Calculated properties

NaInTe₂ [No. 122] was studied in DFT-r2SCAN, where its density ρ equals 4.253 g/cc, its mean distance to the closest neighbouring atom equals 2.878 angstrom, its cell length a equals 7.218 angstrom, its c-axis lattice parameter equals 11.78 angstrom and its ⟨d⟩ from the Na site to its 4 NNs equals 3.103 angstrom.

NbSi₃CGe₃ [No. 38] was studied in DFT-PBEsol, where its density ρ equals 5.479 g/cc, its mean distance to the closest neighbouring atom equals 2.256 angstrom, its cell length a equals 2.930 angstrom, its b-axis lattice constant equals 7.701 angstrom, its c-axis lattice parameter equals 10.93 angstrom and its ⟨d⟩ from the Nb site to its 4 NNs equals 2.704 angstrom.

Ti₂InN [No. 166] was studied in DFT-r2SCAN, where its density ρ equals 6.501 g/cc, its mean distance to the closest neighbouring atom equals 2.317 angstrom, its cell length a equals 3.067 angstrom, its c-axis lattice parameter equals 21.12 angstrom and its ⟨d⟩ from the Ti site to its 3 NNs equals 2.094 angstrom. As measured, Ti2InN (P63/mmc) has a density of 6.54 g/cm³ (theoretical density from lattice parameters).

Zr₂AsPTeSe [No. 8] was studied in DFT-r2SCAN, where its density ρ equals 6.454 g/cc, its mean distance to the closest neighbouring atom equals 2.698 angstrom, its mean interatomic distance between arsenic and its 6 nearest neighbouring atoms equals 2.773 angstrom and its mean interatomic distance between phosphorus and its 6 nearest neighbouring atoms equals 2.724 angstrom.

Within DFT-r2SCAN, L10 InMg is found to have a density ρ of 5.083 g/cc, a mean distance to the closest neighbouring atom of 3.151 angstrom, a cell length a of 3.242 angstrom, a c-axis lattice parameter of 4.325 angstrom and a ⟨d⟩ from the Mg site to its 12 NNs of 3.181 angstrom. Measurements on it find a = 3.24, c = 4.38 Å (β'', L10, approximate composition, stable below about 300 C).

TiNiAl₂ [No. 123] was studied in DFT-r2SCAN, where its density ρ equals 4.772 g/cc, its mean distance to the closest neighbouring atom equals 2.693 angstrom, its cell length a equals 3.852 angstrom, its c-axis lattice parameter equals 3.764 angstrom and its ⟨d⟩ from the Ni site to its 12 NNs equals 2.703 angstrom.

Sc₃AlO₆ [No. 164] was studied in DFT-HSE06, where its density ρ equals 3.676 g/cc, its mean distance to the closest neighbouring atom equals 2.037 angstrom, its cell length a equals 3.325 angstrom, its c-axis lattice parameter equals 12.17 angstrom and its ⟨d⟩ from the Al site to its 6 NNs equals 2.103 angstrom.

Within DFT-r2SCAN, RuRh₂Pd [No. 123] is found to have a density ρ of 12.29 g/cc, a mean distance to the closest neighbouring atom of 2.654 angstrom, a cell length a of 2.692 angstrom, a c-axis lattice parameter of 7.702 angstrom and a ⟨d⟩ from the Pd site to its 12 NNs of 2.748 angstrom.

Ir₃InAl₂ [No. 123] was studied in DFT-r2SCAN, where its density ρ equals 14.17 g/cc, its mean distance to the closest neighbouring atom equals 2.616 angstrom, its cell length a equals 2.978 angstrom, its c-axis lattice parameter equals 9.853 angstrom and its average distance from the Ir site to its first coordination shell equals 2.798 angstrom.

B2 NiMn (uniaxially strained by +4.5% along [001]) was studied in DFT-r2SCAN, where its density ρ equals 7.578 g/cc, its mean distance to the closest neighbouring atom equals 2.531 angstrom, its shortest Ni–neighbor distance in the first coordination shell equals 2.531 angstrom, its longest Ni bond length in the first coordination shell equals 2.531 angstrom and its mean lateral strain ε_lat equals -2.297 %.

MgScGa₂ [No. 123] was studied in DFT-r2SCAN, where its density ρ equals 4.830 g/cc, its mean distance to the closest neighbouring atom equals 2.918 angstrom, its cell length a equals 4.219 angstrom, its c-axis lattice parameter equals 4.032 angstrom and its ⟨d⟩ from the Ga site to its 12 NNs equals 2.940 angstrom.

ZnTiGa₂ [No. 123] was studied in DFT-r2SCAN, where its density ρ equals 7.066 g/cc, its mean distance to the closest neighbouring atom equals 2.749 angstrom, its cell length a equals 3.929 angstrom, its c-axis lattice parameter equals 3.847 angstrom and its ⟨d⟩ from the Zn site to its 12 NNs equals 2.759 angstrom.

Within DFT-PBEsol, PrMnSi [P4/nmm] is found to have a density ρ of 6.904 g/cc, a mean distance to the closest neighbouring atom of 2.569 angstrom, a cell length a of 3.920 angstrom, a c-axis lattice parameter of 7.010 angstrom and a ⟨d⟩ from the Mn site to its 4 NNs of 2.375 angstrom. Measurements on it find a = 4.124 Å.

CaAuAgSiGe [C2221] was studied in DFT-r2SCAN, where its density ρ equals 7.560 g/cc, its mean distance to the closest neighbouring atom equals 2.609 angstrom, its cell length a equals 6.117 angstrom, its b-axis lattice constant equals 10.49 angstrom, its c-axis lattice parameter equals 6.101 angstrom and its mean interatomic distance between germanium and its 5 nearest neighbouring atoms equals 2.592 angstrom.

Within DFT-r2SCAN, BaPtSn3 [I4mm] is found to have a density ρ of 8.428 g/cc, a mean distance to the closest neighbouring atom of 2.862 angstrom, a cell length a of 4.929 angstrom, a c-axis lattice parameter of 11.17 angstrom and an average distance from the Sn site to its first coordination shell of 2.924 angstrom. In the lab, BaPtSn3 (I4mm) shows a = 4.85 Å (single crystal, single-crystal X-ray diffraction).

Y6AlSnC2 [Fm-3m] was studied in DFT-r2SCAN, where its density ρ equals 5.010 g/cc, its mean distance to the closest neighbouring atom equals 2.645 angstrom, its cell length a equals 9.769 angstrom and its ⟨d⟩ from the Al site to its 12 NNs equals 3.454 angstrom.

Sn6SSeTe4 [P3m1] was studied in rVV10, where its density ρ equals 5.835 g/cc, its mean distance to the closest neighbouring atom equals 3.064 angstrom, its cell length a equals 4.457 angstrom, its c-axis lattice parameter equals 22.07 angstrom and its average distance from the Sn site to its first coordination shell equals 3.089 angstrom.

TaTi4VC3 [P3m1] was studied in DFT-PBEsol, where its density ρ equals 6.754 g/cc, its mean distance to the closest neighbouring atom equals 2.091 angstrom, its cell length a equals 3.006 angstrom, its c-axis lattice parameter equals 14.43 angstrom and its ⟨d⟩ from the Ti site to its 3 NNs equals 2.102 angstrom.

AgPS₃ [No. 71] was studied in DFT-r2SCAN, where its density ρ equals 3.168 g/cc, its mean distance to the closest neighbouring atom equals 2.168 angstrom, its cell length a equals 6.988 angstrom, its b-axis lattice constant equals 7.951 angstrom, its c-axis lattice parameter equals 8.868 angstrom and its ⟨d⟩ from the Ag site to its 13 NNs equals 3.414 angstrom.

AlB2-type erbium disilicide was studied in DFT-PBEsol (remark: not the ground state), where its density ρ equals 6.959 g/cc, its mean distance to the closest neighbouring atom equals 2.550 angstrom, its cell length a equals 4.024 angstrom, its c-axis lattice parameter equals 3.801 angstrom and its ⟨d⟩ from the Er site to its 12 NNs equals 3.002 angstrom. As measured, ErSi2 (P6/mmm) has a density of 7.257 g/cm³ (X-ray) and a = 3.799, c = 4.09 Å (hexagonal, AlB2 type, Si-deficient, also given as ErSi1.7).

Ti₅Cu [No. 65] was studied in DFT-r2SCAN, where its density ρ equals 5.184 g/cc, its mean distance to the closest neighbouring atom equals 2.810 angstrom, its cell length a equals 4.024 angstrom, its b-axis lattice constant equals 11.96 angstrom, its c-axis lattice parameter equals 4.030 angstrom and its average distance from the Ti site to its first coordination shell equals 2.955 angstrom.

Hf₂Zr₂P [No. 164] was studied in DFT-r2SCAN, where its density ρ equals 8.790 g/cc, its mean distance to the closest neighbouring atom equals 2.796 angstrom, its cell length a equals 3.402 angstrom, its c-axis lattice parameter equals 10.75 angstrom and its ⟨d⟩ from the P site to its 6 NNs equals 2.554 angstrom.

Within DFT-r2SCAN, NbTi₃Si₄ [No. 25] is found to have a density ρ of 4.793 g/cc, a mean distance to the closest neighbouring atom of 2.664 angstrom, a cell length a of 2.892 angstrom, a b-axis lattice constant of 8.380 angstrom, a c-axis lattice parameter of 4.987 angstrom and a ⟨d⟩ from the Nb site to its 12 NNs of 2.793 angstrom.

Within DFT-PBEsol, BaY [No. 59] is found to have a density ρ of 4.826 g/cc, a mean distance to the closest neighbouring atom of 3.741 angstrom, a cell length a of 3.800 angstrom, a b-axis lattice constant of 6.040 angstrom, a c-axis lattice parameter of 6.784 angstrom and a ⟨d⟩ from the Y site to its 12 NNs of 3.794 angstrom.